Calculated properties

Formula & Symmetry & System & Functional & Result & lab value \\
\hline
MnFe$_{3}$Pd$_{2}$Pt$_{2}$ & P4mm, no. 99 & -1.2% uniaxial strain along [001] & DFT-PBE & a-axis lattice constant 2.768 Å; cell parameter along the c axis 14.74 Å; ρ 12.13 g/cm^3; average distance from each atom to its closest neighbor 2.680 Å; minimum distance from Pd to its nearest neighbors 2.668 Å; largest Pd–ligand distance in the first coordination shell 2.768 Å & - \\
TiMo$_{3}$S$_{8}$ & P$\bar{6}$m2, no. 187 & - & PBE+D3(BJ) & a-axis lattice constant 3.181 Å; cell parameter along the c axis 23.91 Å; ρ 4.693 g/cm^3; average distance from each atom to its closest neighbor 2.402 Å & - \\
CrMoN$_{2}$ & Pmm2, no. 25 & +1% biaxial strain in the (001) plane & DFT-PBE & a-axis lattice constant 2.758 Å; cell length b 2.822 Å; cell parameter along the c axis 4.783 Å; ρ 7.849 g/cm^3; average distance from each atom to its closest neighbor 2.104 Å; minimum distance from Cr to its nearest neighbors 2.091 Å & - \\
NaBrF & I4/mmm, no. 139 & at 1.5 GPa & DFT (LDA) & a-axis lattice constant 3.358 Å; cell parameter along the c axis 18.21 Å; ρ 3.943 g/cm^3; average distance from each atom to its closest neighbor 2.241 Å; minimum distance from Br to its nearest neighbors 2.335 Å; largest Br–ligand distance in the first coordination shell 2.396 Å & - \\
ordered Sn$_{0.4}$Ge$_{0.6}$ & Cm, no. 8 & +1.5% biaxial strain in the (001) plane & DFT-r2SCAN & a-axis lattice constant 14.35 Å; cell length b 4.336 Å; cell parameter along the c axis 10.44 Å; ρ 5.387 g/cm^3; average distance from each atom to its closest neighbor 2.550 Å; minimum distance from Ge to its nearest neighbors 2.474 Å & - \\
GaAlAsSb & R3m, no. 160 & - & DFT-PBE & a-axis lattice constant 4.223 Å; cell parameter along the c axis 20.76 Å; ρ 4.559 g/cm^3; average distance from each atom to its closest neighbor 2.547 Å; minimum distance from Sb to its nearest neighbors 2.627 Å; largest Sb–ligand distance in the first coordination shell 2.691 Å & - \\
In2TeS & Ima2 & - & DFT-r2SCAN & a-axis lattice constant 6.851 Å; cell length b 8.376 Å; cell parameter along the c axis 8.323 Å; ρ 5.414 g/cm^3; average distance from each atom to its closest neighbor 2.811 Å; minimum distance from Te to its nearest neighbors 2.825 Å & - \\
Bi$_{3}$V$_{3}$N$_{8}$ & Pm, no. 6 & -2.4% uniaxial strain along [100] & DFT-PBE & a-axis lattice constant 7.838 Å; cell length b 3.337 Å; cell parameter along the c axis 9.266 Å; ρ 6.161 g/cm^3; average distance from each atom to its closest neighbor 1.921 Å; minimum distance from Bi to its nearest neighbors 2.210 Å & - \\
Fe$_{2}$BiAsO$_{6}$ & R3, no. 146 & no spin & DFT-PBEsol & a-axis lattice constant 5.326 Å; cell parameter along the c axis 13.00 Å; ρ 7.668 g/cm^3; average distance from each atom to its closest neighbor 1.950 Å & - \\
Ti$_{3}$Mo$_{3}$Al$_{2}$C$_{4}$ & P$\bar{3}$m1, no. 164 & at 8 GPa & DFT-r2SCAN & a-axis lattice constant 3.025 Å; cell parameter along the c axis 18.27 Å; ρ 6.121 g/cm^3; average distance from each atom to its closest neighbor 2.201 Å; minimum distance from Al to its nearest neighbors 2.760 Å; largest Al–ligand distance in the first coordination shell 3.025 Å & - \\
Zr$_{4}$CN$_{3}$ & R$\bar{3}$m, no. 166 & - & DFT-PBEsol & a-axis lattice constant 3.243 Å; cell parameter along the c axis 31.77 Å; ρ 7.212 g/cm^3; average distance from each atom to its closest neighbor 2.285 Å; minimum distance from N to its nearest neighbors 2.279 Å; largest N–ligand distance in the first coordination shell 2.320 Å & - \\
K2NiF4-type Ca$_{2}$SiO$_{4}$ & - & - & DFT-PBE & a-axis lattice constant 3.611 Å; cell parameter along the c axis 11.72 Å; ρ 3.743 g/cm^3; average distance from each atom to its closest neighbor 1.959 Å & a = 3.564, c = 11.66 Å (powder); Ca2SiO4 (phase not stated): density 2.97 g/cm³ (293 K, approximate) \\
Pb$_{3}$HfTi$_{2}$O$_{9}$ & Cmmm, no. 65 & - & DFT (LDA) & a-axis lattice constant 5.586 Å; cell length b 16.75 Å; cell parameter along the c axis 3.975 Å; ρ 9.284 g/cm^3; average distance from each atom to its closest neighbor 2.076 Å; minimum distance from Hf to its nearest neighbors 1.987 Å & - \\
brucite-type H$_{2}$CoO$_{2}$ & - & -1.5% biaxial strain in the (0001) plane & r²SCAN+rVV10 & a-axis lattice constant 3.073 Å; cell parameter along the c axis 4.573 Å; ρ 4.127 g/cm^3; average distance from each atom to its closest neighbor 1.189 Å; minimum distance from O to its nearest neighbors 0.968 Å; largest O–ligand distance in the first coordination shell 0.968 Å & unstrained H2CoO2 (P-3m1): a = 3.173, c = 4.64 Å (powder, X-ray diffraction); unstrained H2CoO2 (β, C6 type, P-3m1): density 3.81 g/cm³ \\
LaEuP$_{2}$O$_{8}$ & I$\bar{4}$m2, no. 119 & +1% biaxial strain in the (110) plane & DFT-PBEsol & a-axis lattice constant 7.100 Å; cell parameter along the c axis 6.277 Å; ρ 5.049 g/cm^3; average distance from each atom to its closest neighbor 1.695 Å; minimum distance from O to its nearest neighbors 1.550 Å; largest O–ligand distance in the first coordination shell 1.554 Å & - \\
Ti$_{4}$Pt$_{3}$NiSi$_{8}$ & Pm, no. 6 & -2% uniaxial strain along [001] & DFT-PBE & a-axis lattice constant 5.831 Å; cell length b 3.655 Å; cell parameter along the c axis 11.48 Å; ρ 7.211 g/cm^3; average distance from each atom to its closest neighbor 2.438 Å; minimum distance from Pt to its nearest neighbors 2.416 Å & - \\
FeSn$_{3}$O$_{2}$F$_{10}$ & C2/m, no. 12 & - & PBE+U & a-axis lattice constant 8.988 Å; cell length b 6.655 Å; cell parameter along the c axis 7.969 Å; β (conventional cell) 114.7 deg & - \\
PdNiSi2 & P21 & - & DFT-PBE & a-axis lattice constant 4.532 Å; cell length b 4.919 Å; cell parameter along the c axis 4.700 Å; ρ 7.021 g/cm^3; average distance from each atom to its closest neighbor 2.425 Å; β (conventional cell) 92.37 deg & - \\
CaMn$_{2}$Ni & C2/m, no. 12 & - & DFT-PBE & a-axis lattice constant 9.032 Å; cell length b 5.397 Å; cell parameter along the c axis 8.853 Å; β (conventional cell) 110.3 deg & - \\
NbNi$_{9}$Ga$_{2}$ & P4/mmm, no. 123 & +2% biaxial strain in the (001) plane & DFT-PBEsol & a-axis lattice constant 3.648 Å; cell parameter along the c axis 10.30 Å; ρ 9.215 g/cm^3; average distance from each atom to its closest neighbor 2.491 Å; minimum distance from Nb to its nearest neighbors 2.537 Å; largest Nb–ligand distance in the first coordination shell 2.579 Å & - \\
WMoP2Br2 & P-6m2 & at 0.5 GPa & rev-vdW-DF2 & a-axis lattice constant 3.220 Å; cell parameter along the c axis 12.38 Å; ρ 7.495 g/cm^3; average distance from each atom to its closest neighbor 2.550 Å; minimum distance from Mo to its nearest neighbors 2.642 Å; largest Mo–ligand distance in the first coordination shell 2.642 Å & - \\
brookite TiO$_{2}$ & Pbca, no. 61 & - & DFT-PBEsol & a-axis lattice constant 5.122 Å; cell length b 9.171 Å; cell parameter along the c axis 5.442 Å; ρ 4.151 g/cm^3; average distance from each atom to its closest neighbor 1.876 Å & a = 5.138 Å (single crystal, 298 K, single-crystal X-ray diffraction, on the paper's own axes), density 4.17 g/cm³ (brookite, given as relative density) \\
Ba3ZnP2S & P4/mmm & - & DFT-PBE & a-axis lattice constant 4.649 Å; cell parameter along the c axis 10.90 Å; ρ 4.026 g/cm^3; average distance from each atom to its closest neighbor 2.743 Å & - \\
Co$_{2}$NiSi$_{6}$ & Immm, no. 71 & at 20 GPa & DFT-PBE & a-axis lattice constant 3.683 Å; cell length b 5.210 Å; cell parameter along the c axis 11.04 Å; ρ 5.412 g/cm^3; average distance from each atom to its closest neighbor 2.247 Å; minimum distance from Ni to its nearest neighbors 2.264 Å & - \\